CaCdSn (space group P63mc, hexagonal) by rMS-RPBEl → calculated VBM–CBM gap 0.0 eV
GeSSe (space group Cc, monoclinic) by r²SCAN+D3(BJ)-ATM → calculated VBM–CBM gap 2.5 eV
Y2Ga (space group I4/mmm) by DFT-LDA → calculated VBM–CBM gap 0.0 eV
ZnCdSSe (space group Cm, monoclinic) by BLYP+D3(BJ) → calculated VBM–CBM gap 1.2 eV; vs experimental value: Cd0.5Zn0.5S0.5Se0.5 (wurtzite, P63mc): band gap 2.43 eV (film, 300 K, optical transmission)
CsNa2Bi (space group Pmmn, orthorhombic) by HSE06 hybrid DFT → calculated VBM–CBM gap 0.4 eV
Ag2ZnSiS2Te2 (space group C2, monoclinic) by TM → calculated VBM–CBM gap 1.1 eV
Sc4TiO8 (space group C2/m, monoclinic), (010) in-plane biaxial strain of +1.5% by DD-r²SCANH → calculated VBM–CBM gap 5.2 eV
isoferroplatinum (FePt3), ε_[110] = +3%, uniaxial by AM05 (remark: not the ground state) → calculated VBM–CBM gap 0.0 eV
ordered Mg0.25Cd0.75S (space group R3m, rhombohedral), (10-10) in-plane biaxial strain of -3% by r²SCAN+D4 → calculated VBM–CBM gap 1.8 eV
PtCd5 (space group Cmmm, orthorhombic), with the lattice vectors of PtAu5 by AM05 → calculated VBM–CBM gap 0.0 eV
LuCuO2 (space group P63/mmc, hexagonal) by DD-RSH-CAM → calculated VBM–CBM gap 4.9 eV
Ba2LaNbO6 (space group R-3, rhombohedral), (0001) in-plane biaxial strain of +1.6% by HSE06 hybrid DFT → calculated VBM–CBM gap 4.6 eV
CsRbK4Te2H2 (space group I4/mmm, tetragonal), ε_[110] = -4.5%, uniaxial by r²SCAN+D3(BJ)-ATM → calculated VBM–CBM gap 2.7 eV
selenium dioxide (space group Pmc21, orthorhombic) by B1WC → calculated VBM–CBM gap 5.1 eV
Mg2VI6 (space group P-31m, trigonal) by DSH → calculated VBM–CBM gap 5.4 eV
ordered Si0.75Ge0.25O2 (space group Pmmm, orthorhombic) by r²SCAN+D3(BJ) → calculated VBM–CBM gap 5.1 eV
NbSbP2O10 (space group P4mm, tetragonal), (001) in-plane biaxial strain of +0.8% by HSE06 hybrid DFT → calculated VBM–CBM gap 3.1 eV
MgAl4As4Se (space group R3m), on the lattice of CdAl4As4Se by DFT (PBEsol) → calculated VBM–CBM gap 1.3 eV
ScZr3C (space group Pm-3m), on the lattice of ScZr3O by LAK → calculated VBM–CBM gap 0.0 eV
zinc silicate (space group I-42m, tetragonal), ε_[001] = +1%, uniaxial by PBE0 → calculated VBM–CBM gap 5.3 eV; vs experimental value: unstrained Zn2SiO4 (willemite, R-3): band gap 5.4 eV
Li2SiS3 (space group Cmc21), at 6 GPa by HSE06 hybrid DFT → calculated VBM–CBM gap 4.2 eV
Ba2InO3F (space group P4/nmm, tetragonal), (001) in-plane biaxial strain of +2% by DFT (PBEsol) → calculated VBM–CBM gap 2.3 eV; vs experimental value: unstrained Ba2InO3F (P4/nmm): band gap 4.28 eV (powder, diffuse reflectance)
AuGeAs (space group R3m, rhombohedral), with the lattice vectors of AuSiAs by GW (G0W0 from r²SCAN) → calculated VBM–CBM gap 0.9 eV
ordered WS0.5Se1.5 (space group P-1, triclinic) by HSE06 hybrid DFT → calculated VBM–CBM gap 0.0 eV
vanadium digermanide (space group I4/mmm, tetragonal), sheared by +3.6% between the [001] and [110] axes by HSE06 hybrid DFT → calculated VBM–CBM gap 0.0 eV
Nb4GaGeC2 (space group P-6m2) by HSE06 hybrid DFT → calculated VBM–CBM gap 0.0 eV
LuAg2GaS4 (space group I-4) by DD-RSH-CAM → calculated VBM–CBM gap 3.4 eV
TaNbCN (space group Imm2), on the lattice of TaMoCN by DFT (PBEsol) → calculated VBM–CBM gap 0.0 eV
BaSrH3I (space group C2/m) by optB88-vdW → calculated VBM–CBM gap 2.3 eV
Li7TaO6 (space group R3, rhombohedral), biaxially strained by -2.25% in the (11-20) plane, cell otherwise fixed by HSE06 hybrid DFT → calculated VBM–CBM gap 6.1 eV
Sr4AlGa3O10 (space group Fmm2, orthorhombic) by HSE06 hybrid DFT → calculated VBM–CBM gap 3.7 eV
Mg2Mn2SeTe3 (space group P-4m2, tetragonal) by AM05 (remark: not the ground state) → calculated VBM–CBM gap 0.5 eV